First-principles data

optB88-vdW gives rhombohedral Sb in R-3m a shear modulus of a randomly oriented polycrystal of 24.0 GPa, an orientation-averaged Young's modulus of 58.7 GPa, an isotropic Poisson's ratio of 0.223, a C11 of 90.3 GPa, a C12 of 22.6 GPa and a C13 of 21.0 GPa. Experiment gives it a shear modulus of 19.6 GPa (291 K), a Young's modulus of 78 GPa (rhombohedral), a Poisson's ratio of 0.33 (rhombohedral, polycrystal, derived from measured elastic moduli), a C11 of 101 GPa (α-As type), a C12 of 32.2 GPa (α-As type) and a C13 of 26.4 GPa (single crystal, ultrasonic pulse echo).
PBE0 gives chalcopyrite CdSnAs2 in I-42d a shear modulus of a randomly oriented polycrystal of 27.7 GPa, an orientation-averaged Young's modulus of 71.4 GPa, an isotropic Poisson's ratio of 0.288, a C11 of 80.7 GPa, a C12 of 43.5 GPa and a C13 of 44.4 GPa. When CdSnAs2 (I-42d) is measured, the Young's modulus is 75 GPa.
optB86b-vdW predicts that Mo2BC in Cmcm has a shear modulus of a randomly oriented polycrystal of 189 GPa, an orientation-averaged Young's modulus of 475 GPa, an isotropic Poisson's ratio of 0.257, a C11 of 538 GPa, a C12 of 211 GPa and a C13 of 224 GPa. Measurements on it find a Young's modulus of 460 GPa (orthorhombic).
revTPSS gives titanite-type CaSi2O5 in C2/c a shear modulus of a randomly oriented polycrystal of 65.8 GPa, an orientation-averaged Young's modulus of 175 GPa, an isotropic Poisson's ratio of 0.328, a C11 of 260 GPa, a C12 of 85.2 GPa and a C13 of 89.4 GPa.